Computed values

orthorhombic ordered Cd$_{0.375}$Zn$_{0.625}$Te (space group Pmm2); hybrid DFT (HSE06); calculated largest energy gap near the Fermi level: 1.798 eV; calculated E$_{gap}$ (HOMO-LUMO): 1.798 eV
rhombohedral K$_2$MgC$_2$O$_6$ (space group R$\bar{3}$m), sodium substitutional on magnesium (NaMg), site fraction 1/4; DFT (r2SCAN) (remark: doubtful: the moment doesn't fit the electron count, so bands are partly filled on this k-mesh); calculated largest energy gap near the Fermi level: 5.115 eV; calculated E$_{gap}$ (HOMO-LUMO): 0.000 eV
Hf5Se7Te3 (space group Cm), neutral Te interstitial, 30-atom cell; HISS+SOC; calculated largest energy gap near the Fermi level: 0.440 eV; calculated E$_{gap}$ (HOMO-LUMO): 0.440 eV
Zn6S3Se2Te (space group Cm); r2SCAN+D3(BJ); calculated largest energy gap near the Fermi level: 1.606 eV; calculated E$_{gap}$ (HOMO-LUMO): 1.606 eV
K2Hg2SO3Cl4 (space group P21/m), neutral S-on-Hg antisite (next to 2 Cl), 24-atom cell; DFT (r2SCAN) (remark: doubtful); calculated largest energy gap near the Fermi level: 1.065 eV
monoclinic Sr$_2$UCu$_2$S$_5$ (space group C2/m), neutral copper vacancy (VCu), 30-atom supercell; hybrid DFT (HSE06) (remark: doubtful); calculated largest energy gap near the Fermi level: 0.395 eV
monoclinic ordered Ga$_{0.5}$Al$_{0.5}$P$_{0.75}$As$_{0.25}$ (space group Pm); DFT-LDA; calculated largest energy gap near the Fermi level: 1.282 eV; calculated E$_{gap}$ (HOMO-LUMO): 1.282 eV
tetragonal Ga$_2$Te$_5$ (space group I4/m), palladium substitutional on tellurium (PdTe) (4-fold site), site fraction 1/20; hybrid DFT (HSE06); calculated largest energy gap near the Fermi level: 1.580 eV; calculated E$_{gap}$ (HOMO-LUMO): 1.580 eV; vs experiment: Ga2Te5 (I4/m): smallest direct gap 1.36 eV (film, optical absorption corrected for scattering)
cubic ordered Cd$_{0.75}$Hg$_{0.25}$S (space group P$\bar{4}$3m), gold substitutional on cadmium (AuCd), site fraction 1/12; hybrid DFT (HSE06); calculated largest energy gap near the Fermi level: 1.179 eV; calculated E$_{gap}$ (HOMO-LUMO): 0.000 eV
Ba4O3 (space group P-43m); DFT-LDA; calculated largest energy gap near the Fermi level: 0.748 eV; calculated E$_{gap}$ (HOMO-LUMO): 0.133 eV
orthorhombic ScAuSnS$_2$Se (space group Cmcm); hybrid DFT (HSE06); calculated largest energy gap near the Fermi level: 0.875 eV; calculated E$_{gap}$ (HOMO-LUMO): 0.875 eV
chalcopyrite CuAlS2 (space group I-42d), Au substituting for Al, 1 in 8; revM06; calculated largest energy gap near the Fermi level: 2.806 eV; calculated E$_{gap}$ (HOMO-LUMO): 0.000 eV; maximum spin magnetic moment on a single atom: 0.000 μB; vs experiment: undoped CuAlS2 (chalcopyrite, I-42d): band gap 3.5 eV
Ga2GeO5 (space group Pnnm); hybrid DFT (HSE06); calculated largest energy gap near the Fermi level: 4.498 eV; calculated E$_{gap}$ (HOMO-LUMO): 4.498 eV
rhombohedral ordered PbSnSe$_{0.5}$Te$_{1.5}$ (space group R3m), antimony substitutional on tellurium (SbTe) (next to 6 Sn), 8.33% Sb substitution; hybrid DFT (HSE06); calculated largest energy gap near the Fermi level: 0.223 eV; calculated E$_{gap}$ (HOMO-LUMO): 0.000 eV
trigonal LiGeBiTe$_3$ (space group P3m1), tin substitutional on bismuth (SnBi), site fraction 1/4; hybrid DFT (HSE06); calculated largest energy gap near the Fermi level: 1.144 eV; calculated E$_{gap}$ (HOMO-LUMO): 0.000 eV
rhombohedral Na$_2$LaO$_6$I (space group R$\bar{3}$), barium substitutional on lanthanum (BaLa), site fraction 1/7; DD-RSH-CAM (remark: doubtful: the k-mesh, or the interpolation on it, may be too coarse); calculated largest energy gap near the Fermi level: 5.559 eV